cubic Li2S, biaxially strained by +1.2% in the (110) plane by GGA-PBE (remark: without LO-TO splitting) → highest-frequency Γ mode without LO–TO splitting 372 cm-1; vs expt.: unstrained Li2S (Fm-3m): highest zone-centre phonon = 373 cm⁻¹ (powder, Raman spectroscopy)
SnNbS2Se2 in P3m1, trigonal by PBE+D3(BJ) → ΔHf -0.66 eV/atom
Ru3NiSi4 in Pm, -3.6% biaxial strain in the (100) plane by DFT-LDA → theoretical VBM–CBM gap 0.00 eV
ordered HfSn0.5Si0.5O4 in P-1, triclinic, biaxially strained by +1% in the (010) plane by GGA-PBEsol → V/N 11.2 Å3/atom
Cu2CdSnO4 in C2/m, monoclinic by GLLB-SC → theoretical VBM–CBM gap 1.28 eV
β-Cu2HgI4 in I-42m by GGA-PBEsol → ΔHf -0.38 eV/atom
ordered Ge0.5Si0.5O2 in Pnc2, orthorhombic by GGA-PBE → theoretical min. direct gap 2.820 eV
MgZnGeSb2 in P-6m2, hexagonal by TPSS → N(E) within ~0.2 eV of EF 0.372 states/eV per atom
Sn3TeSe5 in P3m1 by DFT-LDA → ΔHf -0.31 eV/atom
WTiV2O8 in Pm, monoclinic by GGA-PBE → ΔHf -2.44 eV/atom
ordered MoS1.5Se0.5 in R3m, rhombohedral, biaxially strained by -2% in the (0001) plane by PBE+D3(BJ) → E_strained − E_unstrained 12.41 meV atom⁻¹, half-trace of the in-plane stress tensor (compression negative) -5.643 GPa
B2 ScPt by revPBE (remark: doubtful) → N(E) within ~0.2 eV of EF 0.561 states/eV per atom, Fermi-surface average of vF 7.876 10⁵ m/s